Calculated properties

Within HSE06 hybrid DFT, orthorhombic Al1 Mo1 Ni1 (space group Imma) is found to have a N(E) within ~0.2 eV of EF of 0.350 states/eV per atom.

Within rev-vdW-DF2+SOC, tetragonal Al2 Mn3 Zr1 (space group P4/mmm) (remark: doubtful: the result may owe much to the strain of another method's geometry) is found to have a net spin moment of 1.3 μB/atom.

Within DFT (PBEsol), tetragonal Mo1 Ta7 (space group P4/mmm) is found to have a cell length a of 4.605 Å, a lattice constant c of 6.529 Å, a crystal density of 16.34 g cm⁻³ and a mean nearest-neighbour distance of 2.813 Å.

Within HSE06 hybrid DFT, orthorhombic Al1 Ir1 Ru1 Ta1 (space group Pmmm) is found to have a V/N of 15 Å^3/atom.

Within SevenNet-l3i5 (machine-learned potential), LiBiTi2O6 (space group Pmm2) is found to have a V/N of 14 Å^3/atom.

Within HSE06 hybrid DFT, ScCu5 (space group F-43m) is found to have a V/N of 14 Å^3/atom.

monoclinic O4 Pb1 Sr2 (space group P2₁/m) was studied in HSE06 hybrid DFT, where its theoretical bandgap energy equals 3.2 eV. In experiments on O4 Pb1 Sr2 (orthorhombic Pbam), the band gap is 1.75 eV (powder, 300 K, UV-Vis diffuse reflectance).

Within PET-OMAD-S+D3(BJ) (machine-learned potential), AuPS2 (space group Cm) is found to have a B0 of 50 GPa.